compound & symmetry & case & functional & result & experimental value \\
\hline
CdSnN$_2$ & #166 & - & r2SCAN+rVV10 & ΔH$_f$ 0.21 eV/atom & - \\
CuMgZn$_8$S$_9$Cl & #26 & - & r2SCAN+rVV10 & ρ 3.94 g/cm³; cohesive energy 3.41 eV/atom & - \\
Li3LaN2 & Pmc21 & - & r2SCAN & atomic volume 11.7 Å³ per atom & - \\
Mo3CP & Cmcm & - & r2SCAN & ΔH$_f$ -0.25 eV/atom & - \\
RbZr$_3$Ir$_3$Pt$_2$AlAs$_3$ & #160 & - & r2SCAN & atomic volume 20.1 Å³ per atom & - \\
Pt$_{10}$Au$_5$B$_2$ & #157 & - & r2SCAN & ΔH$_f$ -0.09 eV/atom & - \\
BaBi$_2$S$_4$ & #166 & - & HSE06 & theoretical E$_{gap}$ 1.66 eV & - \\
YInO3 & P63cm & - & r2SCAN & low-frequency dielectric constant 12.6 & static permittivity = 10 (295 K, impedance spectroscopy) \\
sphalerite (ZnS) & - & P$_{S}$ & the study of a defect (r2SCAN+rVV10, against HSE06's band edges, with one trapped carrier's self-interaction removed) & formation energy of the defect with the Fermi level at mid-gap, under growth conditions that favour it 0.61 eV & - \\
B1 MgO & - & - & r2SCAN+rVV10 & hole self-trapping energy 0.31 eV; energy of the self-trapped hole level above the valence band maximum 1.06 eV & - \\
Mg$_4$ZnO$_5$ & #87 & N$_{O}$ & the study of a defect in HSE06 (with r2SCAN's lattice and size correction) & E$_C$ − E$_D$ (HSE06) 4.34 eV; defect acceptor charge transition level (CTL) relative to E$_V$ from the HSE06 hybrid functional 1.73 eV; deepest defect level from the nearest band edge (HSE06) 1.73 eV & - \\
ZnGaGeAs$_3$ & #20 & - & a fit to the RPA's screening (on r2SCAN's bands) & inverse screening radius 1.20 Å⁻¹ & - \\
W16Nb4Ta14CsS4 & P4/mmm, tetragonal & - & r2SCAN & Wulff shape flatness 8.84; ⟨γ⟩_Wulff 0.65 J m⁻² & - \\
Ag3SiH2I3 & P21/m & - & r2SCAN & atomic volume 28.2 Å³ per atom & - \\
Hf$_3$C$_2$S$_2$ & #166 & - & r2SCAN & magnetic moment 0.00 μB/atom & - \\
K6NaLiSi8 & P213 & - & HSE06 & theoretical E$_{gap}$ 2.18 eV & - \\